Simulation summary

With hybrid DFT (HSE06), we obtain for EuZn (P4/mmm, tetragonal) a volume of 28.3 Å³ per atom. As measured, EuZn (Pm-3m) has a volume of 27.61 Å³/atom (diffraction).
With PET-OMAD-S (machine-learned potential), we obtain for TaMoN (P4/nmm, tetragonal) a shear modulus (Hill average) of 160.1 GPa, a Young's modulus (Hill average) of 409.1 GPa, an elastic constant C11 of 481.8 GPa, an elastic constant C12 of 286.6 GPa, an elastic constant C13 of 170.2 GPa and an elastic constant C33 of 548.5 GPa.
With TASK, we obtain for CsBaF$_{3}$ (R3c, rhombohedral) an electron effective mass of 0.52 electron masses.
With hybrid DFT (HSE06), we obtain for Tl$_{2}$Pb$_{2}$S$_{3}$ (C2/m, monoclinic) ((001) biaxial strain, ε = -1%) a theoretical band gap of 0.65 eV.
With MACE-MPA-0 (machine-learned potential), we obtain for Ca$_{2}$RhAl$_{3}$ (R$\bar{3}$m, rhombohedral) (remark: without LO-TO splitting) a highest zone-center phonon of 283 cm⁻¹.
With DFT-PBEsol, we obtain for In$_{2}$PbCl$_{6}$ (R3, rhombohedral) a highest zone-centre vibration of the computed cell of 267.7 cm⁻¹.
With HSE06+D3, we obtain for germanium monohydride (GeH) (R$\bar{3}$m, rhombohedral) (remark: doubtful: it relaxed to a cell whose proportions differ from the given one's by over 8%) a volume of 18.3 Å³ per atom.
With MACE-MPA-0 (machine-learned potential), we obtain for Ti$_{3}$Ni$_{3}$InGa$_{2}$ (Amm2, orthorhombic) a transverse speed of sound in a polycrystal of 2.523 km/s and an elastic Debye temperature of 344.4 K.
Calculations on BiNbO4 (Cmc21) (+1% biaxial strain in the (001) plane) with PET-OMAD-S (machine-learned potential) yield a volume of 13.9 Å³ per atom. In the lab, unstrained BiNbO4 (P-1) shows a volume of 13.55 Å³/atom (diffraction).
With MS2, we obtain for Ti6Al2P (P-62m) a density of states within about 0.2 eV of the Fermi level of 0.727 states/eV per atom.
Calculations on BaCaCu (P4/nmm, tetragonal) with DFT (r2SCAN) yield a density of states within about 0.2 eV of the Fermi level of 0.945 states/eV per atom, a Drude plasma energy (mean over directions) of 3.587 eV, a Drude plasma energy (in the basal plane) of 3.675 eV, a Drude plasma energy (along c) of 3.404 eV, a resistivity times mean free path, ρλ (mean over directions) of 17.90 10⁻¹⁶ Ω m² and a resistivity times mean free path, ρλ (in the basal plane) of 16.43 10⁻¹⁶ Ω m².
With r2SCAN+D3(BJ), we obtain for Cd$_{4}$Zn$_{3}$S$_{5}$Te$_{2}$ (R3m, rhombohedral) (4.5 GPa) a volume of 23.2 Å³ per atom.
Calculations on NbMoNi$_{4}$Si$_{6}$ (Pm, monoclinic) with DFT (LDA) yield a volume of 13.5 Å³ per atom.
With HISS, we obtain for Ti$_{3}$WCu$_{2}$ (P4/mmm, tetragonal) a density of states within about 0.2 eV of the Fermi level of 0.824 states/eV per atom.
With MGGAC, we obtain for Be3Zn3S5Se (P3m1) a theoretical band gap of 3.03 eV.
With optPBE-vdW, we obtain for VMn$_{3}$Ge$_{2}$C$_{2}$ (P3m1, trigonal) a density of states within about 0.2 eV of the Fermi level of 0.538 states/eV per atom, a spin polarisation near the Fermi level of -35.66 % and a largest spin moment on one atom of 1.945 μB.
Calculations on Ag$_{2}$SiS$_{3}$ (Cc, monoclinic) (4 GPa) with hybrid DFT (HSE06) yield a theoretical smallest direct gap of 2.786 eV.
With hybrid DFT (HSE06), we obtain for K3NaN4Br2 (Cm) a volume of 24.7 Å³ per atom.
Calculations on CaScZn$_{4}$ (Pmmm, orthorhombic) with DFT (r2SCAN) yield a lowest optical phonon at the zone centre (negative if imaginary) of 92.31 cm⁻¹.
Calculations on InScCu$_{4}$ (F$\bar{4}$3m, cubic) with HISS yield a lowest optical phonon at the zone centre (negative if imaginary) of 104.3 cm⁻¹.
Calculations on MgLaAg$_{2}$ (R$\bar{3}$m, rhombohedral) with DFT-PBEsol yield a density of states within about 0.2 eV of the Fermi level of 0.775 states/eV per atom and a mean Fermi velocity of 4.559 10⁵ m/s.
Calculations on LaNiGa (P-6m2) with optPBE-vdW yield a formation energy of -0.57 eV per atom.
Calculations on Na$_{2}$LiPO$_{4}$ (I$\bar{4}$2m, tetragonal) with MACE-MPA-0 (machine-learned potential) yield a shear modulus (Hill average) of 24.26 GPa, a Young's modulus (Hill average) of 63.96 GPa, an elastic constant C11 of 78.04 GPa, an elastic constant C12 of 36.79 GPa, an elastic constant C13 of 48.23 GPa and an elastic constant C33 of 124.0 GPa.
Calculations on B$_{3}$N$_{2}$P (I$\bar{4}$m2, tetragonal) (12 GPa) with DFT (r2SCAN) yield a change in volume of -3.960 %.
Calculations on lithium metaniobate (LiNbO$_{3}$) (P$\bar{1}$, triclinic) with hybrid DFT (HSE06) yield a theoretical band gap of 5.13 eV. Experiment gives LiNbO3 (R3c) a band gap of 4.0 eV (approximate).
With PET-OMAD-S (machine-learned potential), we obtain for L12 TiRh$_{3}$ (+1.5% [001] uniaxial strain) a lowest optical phonon at the zone centre (negative if imaginary) of 162.8 cm⁻¹.
Calculations on Al$_{2}$SbBi (I$\bar{4}$2d, tetragonal) with DFT (r2SCAN) yield a formation energy of -0.14 eV per atom.
With TASK, we obtain for La$_{2}$LuScO$_{6}$ (P$\bar{6}$m2, hexagonal) an electron effective mass of 0.55 electron masses.
Calculations on BeCd$_{3}$Se$_{4}$ (P$\bar{4}$3m, cubic) with DFT (LDA) (remark: doubtful: it includes the strain energy of another functional's geometry) yield a formation energy of -0.56 eV per atom.
With DFT (r2SCAN), we obtain for Zr$_{2}$Pd$_{3}$Ag (P4mm, tetragonal) a volume of 17.6 Å³ per atom.
Calculations on Cu2MnSiSe4 (I-42m) (-0.8% biaxial strain in the (001) plane) with M06-SX yield a theoretical band gap of 2.11 eV.
Calculations on Sr$_{6}$Ag$_{3}$AlSn$_{2}$ (C2, monoclinic) with MACE-MPA-0 (machine-learned potential) yield a shear modulus (Hill average) of 10.97 GPa, a Young's modulus (Hill average) of 28.42 GPa, a highest zone-centre vibration of the computed cell of 210.4 cm⁻¹, an energy of mixing from Sr2AgAl and Sr2AgSn in the Amm2 structure of -0.773 meV/atom, a Poisson's ratio (Hill average) of 0.296 and a longitudinal speed of sound in a polycrystal of 2.882 km/s.